Simulation summary

According to GGA-PBEsol, cubic perovskite caesium lead fluoride has an average volume per atom of 22 A^3/atom. In experiments on CsPbF3 (Pm-3m), the volume is 21.77 Å³/atom (diffraction).
According to HSE, triclinic Sc₈InGaAl₂N₁₂ (P1̄, no. 2) ((001) in-plane biaxial strain of -3%) has a calculated minimum vertical band gap of 1.759 eV.